DFT results

half-Heusler TiCoSb in #216; revPBE; atomic volume 17.3 Å³/atom
tetragonal Mo5Si3 in #140; PET-OMATPES (a learned potential that was trained on r2SCAN), at its own relaxed structure and not DFT's; E_f -0.39 eV/atom; vs experimental value: formation enthalpy = -285 kJ/mol, or -0.369 eV/atom (298 K)
trigonal Cs3Sb2I9 in #164; r2SCAN-L; calculated band gap 1.60 eV; vs experimental value: band gap = 2.05 eV (layered perovskite)
monoclinic Sm2Mn3Sb4S12 in #12; revPBE (remark: 4f levels left out); calculated band gap 1.05 eV; vs experimental value: optical gap = 1.5 eV
rock-salt TaC in Fm-3m; optB88-vdW; B0 326 GPa; vs experimental value: bulk modulus = 330 GPa
cubic YB6 in #221; PBE; C33 458 GPa; C44 33.3 GPa; C66 33.3 GPa
spinel Yb2CdS4; HSE06; calculated band gap 2.14 eV; vs experimental value: band gap = 2.4 eV (powder, 300 K, optical)
Ba8Sn4S15 in Pca21; r2SCAN+D4; a-axis length 28.821 Å; cell parameter along the b axis 8.556 Å; cell parameter along the c axis 25.496 Å
CdSiP2 in I-42d; PET-MAD, Reuss's bound at 300 K, on a structure that the potential relaxed and DFT didn't; B0 74 GPa; vs experimental value: bulk modulus = 97 GPa (chalcopyrite)
rhombohedral LiCa3OsO6 in #167; r2SCANh; Os spin magnetic moment ms 1.36 μ_B; vs experimental value: ordered moment = 2.2 μB (for Os, neutron powder diffraction)
cubic CaF2 in #225; revPBE (remark: of the electrons alone, at long wavelengths); refractive index 1.49; birefringence 0.000; vs experimental value: refractive index = 1.4 (approximate); CaF2 (Fm-3m): size of the birefringence = 0.0025 (evaporated film, from columnar microstructure, optic axis normal to film)
MnNi in P4/mmm; LDA; Mn spin magnetic moment ms 2.45 μ_B; Ni spin magnetic moment ms 0.00 μ_B; vs experimental value: MnNi (L1_0, P4/mmm): ordered moment = 3.8 μB (for Mn)
tetragonal HfAg in #129; r2SCAN; a-axis length 3.420 Å; cell parameter along the c axis 6.577 Å
zircon-type TmPO4; RPBE, Reuss's bound, as under hydrostatic pressure; B0 117 GPa; vs experimental value: bulk modulus = 135 GPa (zircon, high-pressure powder XRD)
Ba3NiSb2O9 in P63mc; LDA (remark: in its own antiferromagnetic order); magnetization M 0.00 μB per atom
barite (BaSO4); BEEF-vdW; B0 47 GPa; vs experimental value: bulk modulus = 58 GPa
alpha-quartz-type GaAsO4 in P3121; revTPSS; E_f -1.48 eV/atom; vs experimental value: formation enthalpy = -240.6 kcal/mol (298 K)
orthorhombic CaCl2 in Pnnm; PET-OMat (a learned potential that was trained on PBE), at its own relaxed structure and not DFT's; E_f -2.40 eV/atom; vs experimental value: formation enthalpy = -190.6 kcal/mol (291 K)
orthorhombic SrPbO3; r2SCAN0; E_f -1.88 eV/atom; vs experimental value: formation enthalpy = -949.4 kJ/mol, or -1.968 eV/atom (powder, 298.15 K, isoperibol solution calorimetry in 6M HCl)
Tl6SI4 in P4/mnc; BLYP (remark: it relaxed far from the starting structure); atomic volume 50.5 Å³/atom; vs experimental value: volume = 36.69 Å³/atom (293 K, diffraction)
sylvanite (AgAuTe4); r2SCAN0; atomic volume 29.7 Å³/atom; vs experimental value: volume = 27.76 Å³/atom (diffraction)
KOs2O6 in Fd-3m; PBEsol; magnetization M 0.00 μB per atom
Lu5Si3 in P63/mcm; rev-vdW-DF2; a-axis length 8.174 Å; cell parameter along the c axis 6.100 Å; vs experimental value: a = 8.21, c = 6.14 Å (Mn5Si3 type)
spinel CdCr2O4; r2SCANh; calculated direct band gap 3.67 eV
Nb2AlC MAX phase in P63/mmc; HSEsol; C33 323 GPa; C44 158 GPa; C66 120 GPa
wurtzite-stannite Cu2CdGeS4 in Pmn21; r2SCAN+rVV10; atomisation energy per atom 3.76 eV/atom
kyawthuite (BiSbO4); HSE06; static εr 18.4; vs experimental value: static permittivity = 20.1 (powder, dielectric measurement at 1 MHz)
zinc-blende BeS, r2SCAN-optimized structure; LC-ωPBE; calculated direct band gap 12.03 eV
Re2P in Pnma; MS2; C33 544 GPa; C44 231 GPa; C66 194 GPa
cubic La3Se4 in #220; vdW-DF-cx; a-axis length 8.981 Å; vs experimental value: a = 9.048 Å (diffraction)
trigonal EuCd2P2 in #164; optB86b-vdW; Eu spin magnetic moment ms 6.74 μ_B
Cu3SbSe4 in I-42m; revPBE+D3; B0 70 GPa